Computed values

According to DFT-PBEsol, a neutral P-on-Te antisite in a sheet of FePTe3 (30-atom cell) (remark: doubtful) has a work function of 4.44 eV.
According to RPBE, the BiGaNi2 (010) surface in Pmc21, #26 (6.0 Å slab) has a work function of 3.63 eV.
At the DFT-PBEsol level, As substituting for S in a sheet of MoS2 (1 in 24) shows a work function of 5.89 eV.
At the DFT (LDA) level, the ZnAl3 (111) surface in Pm-3m, #221 (11.6 Å slab) shows a work function of 4.27 eV.
At the revPBE level, the (0001) surface of Li3Ga2 in R-3m (18.4 Å film) shows a work function of 3.94 eV.
At the DFT-r2SCAN level, the WNbVTaO8 (010) surface in Imm2, #44 (10.2 Å slab) (remark: doubtful: the cell isn't fully relaxed) shows a work function of 3.89 eV.
At the DFT-PBE level, the cubic cobalt monogermanide (001) surface (6.9 Å slab) shows a work function of 4.22 eV.
According to DFT-HSE06, a two-dimensional structure of NbTeSe (remark: doubtful: this k-mesh is coarse for a metal) has a work function of 4.98 eV.
According to DFT-PBE, a sheet of NbSSe in P3m1 (4 layers) (remark: doubtful) has a work function of 4.91 eV.
According to WC, the MoTiSi2 (100) surface in Pmn21, #31 (5.9 Å slab) has a work function of 4.30 eV.
At the DFT-PBE level, the (11-20) surface of TaNbN2 in P-6m2 (4.4 Å film) shows a work function of 4.06 eV.
At the DFT (LDA) level, a two-dimensional structure of TaYSe6 in Pm, #6 (1-layer-thick film) (remark: doubtful) shows a work function of 5.70 eV.
At the revPBE level, the (100) surface of IrCoSi2 in P21 (9.1 Å film) shows a work function of 4.54 eV.
Experiment gives TiSi2 (Fddd) a work function of 3.95 eV. According to DFT-PBE, the (001) surface of C49 TiSi2 in Cmcm (5.4 Å film) has a work function of 4.42 eV.
At the DFT-PBE level, the Sn8AuPd (100) surface in C222, #21 (6.6 Å slab) shows a work function of 3.92 eV.
According to PBE+D3(BJ), a two-dimensional structure of TiSSe in P3m1, #156 (3L) (remark: doubtful) has a work function of 5.51 eV.
According to DFT-r2SCAN, the ordered W0.25Mo0.75C (100) surface in Imm2, #44 (5.8 Å slab) has a work function of 4.37 eV.
At the DFT-r2SCAN level, the ordered PtS0.5SeTe0.5 (010) surface in Cm, #8 (7.6 Å slab) shows a work function of 5.12 eV.
According to DFT-PBE, the SnIrO4 (100) surface in Cmmm, #65 (6.6 Å slab) has a work function of 6.15 eV.
At the DFT (LDA) level, the (100) surface of Cu3Al in Pmmn (4.2 Å film) shows a work function of 4.91 eV.
According to DFT-r2SCAN, the ordered Ta0.25Nb0.75As0.25P0.75 (010) surface in Cm, #8 (5.0 Å slab) has a work function of 4.65 eV.
When PdSe2 (puckered pentagonal layered, Pbca) is measured, the work function is 4.88 eV (film, 20 layers, Kelvin probe force microscopy). At the DFT-PBE level, the pyrite-type palladium diselenide (001) surface (12.4 Å slab) shows a work function of 4.87 eV.
Experimentally, CuO (tenorite, C2/c) has a work function of 5.3 eV. According to DFT-PBE, the (101) facet of cupric oxide (CuO) in P42/mmc, #131 (7.7 Å slab) has a work function of 5.42 eV.
According to PW91, the Al6WTi (010) surface in C2/m, #12 (9.5 Å slab) has a work function of 4.08 eV.
According to DFT (LDA), a thin film exposing the (100) face of vanadium dioxide (VO2) (about 9 Å thick, with sulfur in place of the outermost oxygen) has a work function of 6.05 eV.
According to DFT-PBEsol, the (10-10) surface of HfTa2C3 in P-3m1 (5.5 Å film) has a work function of 4.58 eV.
At the DFT (LDA) level, the ZrSrO2 (11-20) surface in R3m, #160 (3.6 Å slab) shows a work function of 1.49 eV.
At the r2SCAN+rVV10 level, the (10-10) surface of Ti2CN in R-3m (5.2 Å film) shows a work function of 4.12 eV.
According to DFT (LDA), a two-dimensional structure of TiZrHfSe6 in R3, #146 (2L) has a work function of 5.59 eV.
At the DFT (LDA) level, the MoTi (100) surface in Cmmm, #65 (9.5 Å slab) shows a work function of 3.93 eV.
Experiment gives ZrC (Fm-3m) a work function of 3.8 eV. According to DFT-PBE, the rock salt zirconium carbide (001) surface (14.0 Å slab) has a work function of 4.00 eV.
According to DFT-PBEsol, the (11-20) surface of CoAgCu2 in P-6m2 (3.9 Å film) has a work function of 4.53 eV.